[MACE-MPA-0 (machine-learned potential)] monoclinic CoHf2PtSi4 in Pm, (001) plane strained biaxially by +3% (remark: doubtful: it relaxed to a cell whose proportions differ from the given one's by over 8%): E_strained − E_unstrained = 13.82 meV/atom, average in-plane stress (tensile positive) = 4.396 GPa
[LDA] cubic O6Pb2SnTi in Fm-3m: calculated electronic band gap = 2.30 eV
[PET-OMAD-S (machine-learned potential)] cubic In3La in Pm-3m: isotropic shear modulus μ (Hill approximation) = 27.34 GPa, VRH Young's modulus = 70.90 GPa, elastic stiffness coefficient c11 = 89.30 GPa, elastic stiffness coefficient c12 = 42.50 GPa, elastic stiffness coefficient c44 = 30.34 GPa, Poisson's ratio νH in the Hill approximation = 0.297
[optB88-vdW] NaLa2TaO6 in P21/c: calculated Eg (direct) = 4.111 eV
[MACE-MPA-0 (machine-learned potential)] zirconium diselenide (ZrSe2), freestanding sheet, +2.4% uniaxial strain along the shortest lattice vector, other dimensions fixed: E_strained − E_unstrained = 4.490 meV/atom, in-plane uniaxial stress (+ tensile, − compressive) = 1.380 N/m
[r²SCAN] monoclinic CrHf3N4 in C2/m (remark: doubtful: it includes the strain energy of another functional's geometry): E_form = -1.54 eV/atom
[r²SCAN] 4H-SiC in P63mc, started as P63mc (form 1): calculated Eg (direct) = 3.754 eV; vs experimental value: SiC (cubic, F-43m): smallest direct gap 6.0 eV (300 K)
[GGA-PBEsol] tetragonal tantalum tetratelluride (TaTe4) in P4/mcc, (001) plane strained biaxially by -1.2%: strain perpendicular to the (001) plane = 0.262 %
[GGA-PBEsol] ZrSnS4, sheet, +0.5% biaxial strain in its plane: ionization potential (IP) = 6.56 eV
[LAK] orthorhombic zinc tin nitride (ZnSnN2) in Pmn21: cell volume per atom = 14.1 Å^3/atom
[GGA-PBE] PdFe in R-3m: magnetic moment = 1.57 μB/atom; vs experimental value: PdFe (disordered fcc, Fm-3m): saturation moment per atom 1.5 μB (298 K, atomically disordered)
[SevenNet-l3i5 (machine-learned potential)] trigonal C2HfSi in P3m1: E_form = -0.12 eV/atom
[rev-vdW-DF2] ZrPtS2Se2 in P2/m: calculated electronic band gap = 0.33 eV
[r²SCAN] hexagonal BaBiPt in P-6m2, at 2 GPa: cell volume per atom = 30.3 Å^3/atom
[r²SCAN] tetragonal aluminium tantalate (AlTaO4) in I41/amd: E_form = -3.11 eV/atom
[GGA-PBEsol] cubic CsPbBr3 in Pm-3m, +1.6% uniaxial strain along [111]: calculated Eg (direct) = 1.413 eV
[GGA-PBEsol] monoclinic GeSi3Ti3Zr in Pm, (010) plane strained biaxially by -0.75%: mean density of states in a window of roughly ±0.2 eV centred on EF = 0.286 states/eV per atom, E_strained − E_unstrained = 1.507 meV/atom, average in-plane stress (tensile positive) = -2.126 GPa
[GGA-PBE] Co3Ni20P6 in Fm-3m: maximum site-projected spin moment = 2.060 μ_B
[GGA-PBEsol] rhombohedral CN3Zr4 in R-3m, (0001) plane strained biaxially by +1.2%: a = 3.282 Å, lattice parameter c = 31.49 Å, volumetric mass density = 7.104 g cm⁻³, avg. NN distance rNN = 2.297 Å, shortest N–neighbor distance in the first coordination shell = 2.292 Å, largest N–ligand distance in the first coordination shell = 2.331 Å
[MACE-MPA-0 (machine-learned potential)] hexagonal Co2MoP4V in P-6m2, -1.5% uniaxial deformation along [0001]: cell volume per atom = 12.5 Å^3/atom
[PET-OMat-S+D3(BJ) (machine-learned potential)] Li4TiO4 in Cmcm, -0.5% uniaxial strain along [001]: cell volume per atom = 9.7 Å^3/atom
[optB88-vdW] pyrite-type SnO2 in Pa-3, at 8 GPa: CBM effective mass = 0.10 m₀; vs experimental value: SnO2 (rutile, P42/mnm) at ambient pressure: electron mass 0.24 m_e
[GGA-PBEsol] trigonal ordered In0.5Ga0.5Sb in P3m1: E_form = -0.07 eV/atom
[GGA-PBE] PbGe5 in I-4m2: mean density of states in a window of roughly ±0.2 eV centred on EF = 0.090 states/eV per atom
[GGA-PBEsol] orthorhombic sodium magnesium fluoride (NaMgF3) in Cmcm, optimized starting from the Cmc2_1 phase: isotropic shear modulus μ (Hill approximation) = 33.31 GPa, VRH Young's modulus = 85.29 GPa, total energy with respect to the Pnma structure = 28.61 meV/atom, Poisson's ratio νH in the Hill approximation = 0.280, longitudinal sound velocity vl (polycrystalline) = 5.917 km s⁻¹; vs experimental value: NaMgF3 (Pnma): shear modulus 46.7 GPa (single crystal, Brillouin spectroscopy)
[MACE-MPA-0 (machine-learned potential)] orthorhombic NbV in Cmmm, [100], [001] shear strain component = +0.75%: E_strained − E_unstrained = 0.013 meV/atom, τ = 0.035 GPa
[GGA-PBE] rhombohedral Ni3PbSn in R-3m: cell volume per atom = 16.5 Å^3/atom
[GGA-PBE] monoclinic HfMoN4V2 in P2/m, (001) plane strained biaxially by -0.8%: mean density of states in a window of roughly ±0.2 eV centred on EF = 0.392 states/eV per atom, E_strained − E_unstrained = 2.338 meV/atom, average in-plane stress (tensile positive) = -4.768 GPa
[PET-OMat-S (machine-learned potential)] orthorhombic InN5Sc3Y in Cmmm: isotropic shear modulus μ (Hill approximation) = 120.6 GPa, VRH Young's modulus = 294.1 GPa, highest zone-center phonon frequency of the computed cell = 616.9 cm^-1, E − E(I4mm ordering) = 6.869 meV/atom, Poisson's ratio νH in the Hill approximation = 0.219, longitudinal sound velocity vl (polycrystalline) = 7.877 km s⁻¹
[LDA] PtSSe, freestanding sheet, biaxially strained in plane by -1.5%: ionization potential (IP) = 6.07 eV
[GGA-PBE] tetragonal silver indium telluride (AgInTe2) in P-4m2, at 0.5 GPa: (V − V0)/V0 = -1.274 %
[GGA-PBEsol] iron thiogallate (FeGa2S4), freestanding sheet, biaxially strained in plane by +2.25%: calculated electronic band gap = 0.00 eV